We ran hybrid DFT (HSE06) on β-zinc diphosphide (P21/c) and found that its calculated widest gap near the Fermi level is 1.459 eV and its calculated gap between filled and empty levels is 1.459 eV. In experiments on it, the band gap is 1.6 eV (beta, monoclinic, exciton optical spectroscopy). When a bismuth dopant on a barium site (10-fold site) in tetragonal tribarium silicate (I4/mcm) (site fraction 1/12) is calculated with HSEsol, the calculated widest gap near the Fermi level is 1.615 eV, the calculated gap between filled and empty levels is 1.615 eV and the net spin moment of the cell is 1 μB. When Pb substituting for Lu in LiLuC2O6 (R-3) (1 in 4) is calculated with hybrid DFT (HSE06), the calculated widest gap near the Fermi level is 4.540 eV, the calculated gap between filled and empty levels is 0.945 eV, the net spin moment of the cell is 1 μB and the largest spin moment on one atom is 0.221 μB. When a neutral Cd vacancy (site 2 of 2) in Cd2HgZn2Te5 (Cm) (30-atom cell) is calculated with hybrid DFT (HSE06) (remark: doubtful: the run may have ended in a false, metastable or unconverged electronic or spin state), the calculated widest gap near the Fermi level is 0.961 eV. When a neutral arsenic vacancy defect (site 2 of 2) in orthorhombic PbCuAsS3 (Pmn21) (24 atoms/cell) is calculated with B3LYP (remark: doubtful: the moment doesn't fit the electron count, so bands are partly filled on this k-mesh), the calculated widest gap near the Fermi level is 1.252 eV, the calculated gap between filled and empty levels is 0.000 eV, the net spin moment of the cell is 2 μB and the largest spin moment on one atom is 0.416 μB. Experiment gives undoped PbCuAsS3 (Pmn21) a band gap of 1.33 eV (295 K). When orthorhombic PbNa2I4 (Cmmm) is calculated with SOGGA11, the calculated widest gap near the Fermi level is 3.473 eV and the calculated gap between filled and empty levels is 3.473 eV. We ran DFT (PBEsol) on a neutral Tc interstitial in KTcCl3 (Cc) (40-atom cell) and found that its calculated widest gap near the Fermi level is 0.374 eV and its calculated gap between filled and empty levels is 0.374 eV. When Se substituting for Br in TlBr2I (C2/m) (1 in 16) is calculated with DD-r²SCANH (remark: doubtful), the calculated widest gap near the Fermi level is 1.321 eV and the calculated gap between filled and empty levels is 1.321 eV. When the neutral hydrogen self-interstitial in trigonal BeSrAsH (P3m1) (36 atoms/cell) is calculated with DFT (LDA), the calculated widest gap near the Fermi level is 1.224 eV and the calculated gap between filled and empty levels is 0.000 eV. When InAlN2 (R3m) is calculated with M05, the calculated widest gap near the Fermi level is 2.587 eV and the calculated gap between filled and empty levels is 2.587 eV. In experiments on Al0.5In0.5N (alloy, wurtzite, P63mc), the optical gap is 2.56 eV (film, sputtered on sapphire, degenerate n-type 10^20-10^21 cm-3, Burstein-Moss shifted). We ran DD-r²SCANH+SOC on a neutral tellurium vacancy defect (site 2 of 7) in monoclinic Zn7HgSeTe7 (Pm) (32 atoms/cell) and found that its calculated widest gap near the Fermi level is 1.544 eV and its calculated gap between filled and empty levels is 1.544 eV. When a mercury dopant on an indium site in orthorhombic In2ScN3 (Immm) (site fraction 1/10) is calculated with hybrid DFT (HSE06), the calculated widest gap near the Fermi level is 1.361 eV and the calculated gap between filled and empty levels is 0.000 eV. We ran hybrid DFT (HSE06) on an antimony dopant on a carbon site in cubic Sc4C3 (I-43d) (site fraction 1/12) and found that its calculated widest gap near the Fermi level is 0.756 eV and its calculated gap between filled and empty levels is 0.000 eV. We ran hybrid DFT (HSE06) on a sulfur dopant on an oxygen site (4-fold site) in tetragonal MoLa2O6 (I41/acd) (site fraction 1/24) and found that its calculated widest gap near the Fermi level is 2.494 eV and its calculated gap between filled and empty levels is 2.494 eV. In the lab, MoLa2O6 (I41/acd) shows an optical gap of 3.65 eV (at an unstated temperature, by reflection spectroscopy, on a powder). When a sulfur dopant on a bromine site in monoclinic HfCl2Br2 (P2/c) (site fraction 1/12) is calculated with PBE0 (remark: doubtful), the calculated widest gap near the Fermi level is 2.686 eV. We ran hybrid DFT (HSE06) on Ti3Pt2NiSi3 (P3m1) and found that its calculated widest gap near the Fermi level is 1.357 eV and its calculated gap between filled and empty levels is 1.357 eV. We ran mBEEF on a cobalt dopant on a tellurium site in gamma-tellurium(IV) oxide (P212121) (site fraction 1/8) (remark: doubtful) and found that its calculated widest gap near the Fermi level is 1.399 eV. Measurements on undoped TeO2 (P43212) find a band gap of 3.69 eV (powder, 295 K, diffuse reflectance). We ran hybrid DFT (HSE06) on an indium dopant on a magnesium site in geikielite (magnesium titanium trioxide) (R-3) (site fraction 1/8) and found that its calculated widest gap near the Fermi level is 4.958 eV and its calculated gap between filled and empty levels is 0.000 eV. In experiments on undoped MgTiO3 (R-3), the band gap is 3.7 eV (298 K). We ran hybrid DFT (HSE06) on Pb substituting for Ga (site 1 of 2) in InGa2Al2Sb5 (Cm) (1 in 6) and found that its calculated widest gap near the Fermi level is 0.594 eV and its calculated gap between filled and empty levels is 0.000 eV. We ran DFT (PBEsol) on a carbon dopant on a nitrogen site in trigonal barium hydride nitride (P-3m1) (site fraction 1/9) and found that its calculated widest gap near the Fermi level is 0.978 eV and its calculated gap between filled and empty levels is 0.000 eV. When Te substituting for Sb (site 1 of 3) in GaAl2Sb3 (Cc) (16.7% Te) is calculated with hybrid DFT (HSE06), the calculated widest gap near the Fermi level is 1.191 eV and the calculated gap between filled and empty levels is 0.000 eV. We ran optB86b-vdW on triclinic bismuth orthoniobate (P-1) and found that its calculated widest gap near the Fermi level is 2.813 eV and its calculated gap between filled and empty levels is 2.813 eV. Measurements on it find an optical gap of 3.36 eV (at an unstated temperature, by diffuse reflectance, on a polycrystal). When trigonal PtSnZrS6 (P3m1) is calculated with HSE06+D3(BJ), the calculated widest gap near the Fermi level is 1.278 eV and the calculated gap between filled and empty levels is 1.278 eV. When monoclinic Zn2Ag2TeO6 (C2/m) is calculated with hybrid DFT (HSE06), the calculated widest gap near the Fermi level is 2.132 eV and the calculated gap between filled and empty levels is 2.132 eV.